1. HfO2 (100) surface (P42/nmc, No. 137), d_slab = 7.1 Å: AM05 CBM depth below vacuum 1.93 eV; vs expt.: HfO2 (phase not stated): electron affinity = 2.5 eV
2. WCoAl (P3112), (0001) surface, 6.4 Å film: DFT-PBEsol density of electronic states g(E) within roughly 0.2 eV on either side of the Fermi level 0.611 states/eV per atom
3. Al3Ga2As4Sb (R3m, No. 160): PBE+D3 (remark: doubtful: the gap is so narrow that the bands may be inverted) hole eff. mass (directional harmonic avg.) 0.219 m_0
4. ilmenite-type SnMgO3 (R-3, No. 148): HSE06@PBE computed min. direct gap 4.599 eV
5. CrCuF4 (Cmmm, No. 65): DFT-PBEsol (remark: without LO-TO splitting) highest phonon wavenumber at q = 0 (without LO–TO splitting) 510 1/cm
6. ZnCd4S3Se2 (Imm2, No. 44): DFT-PBEsol lowest optical-branch frequency at the BZ center (negative for an imaginary mode) 36.64 1/cm
7. Al2O3 (R-3), Ge substituting for Al (site 2 of 3), 6.25% Ge: WC total spin magnetic moment of the cell 0.999 Bohr magnetons, max. atomic spin moment m_s 0.336 Bohr magnetons
8. SnSi7C8 (Cm, No. 8): GFN1-xTB (tight binding) bulk modulus K 198 GPa
9. BiSbRuFeO6 (R3, No. 146): SCAN magnetization M 0.40 Bohr magnetons per atom
10. alpha-BeBr2, selenium on the bromine site, site fraction 1/20: PBE+D3(BJ) computed maximum gap around the Fermi energy 4.002 eV, computed E_gap (HOMO-LUMO) 0.978 eV
11. Ta2SrBaN2O4 (I-42m, No. 121): DFT-PBEsol electron band mass 0.36 m_0
12. NaZnP (P4/nmm), (100) surface, 6.0 Å film: PBE+D3 ionisation energy 3.62 eV
13. ZnO (10-10) surface, d_slab = 5.7 Å: r2SCANh+D4 ionisation energy 6.58 eV; vs expt.: ionisation energy = 7.82 eV ((10-10) face)
14. RuWSi (P-62m, No. 189): DFT-PBE volume per atom 14.2 Å³ per atom
15. TaScB4 (Pmmm, No. 47), (001) biaxial strain ε = -1.5% (a {10-10} plane of the underlying hexagonal structure): DFT-PBE a 3.053 Å, cell parameter along the b axis 3.344 Å, c-axis lattice parameter 5.401 Å
16. AlScY2O6 (R3, No. 146): DFT (r2SCAN) formation energy -3.70 eV per atom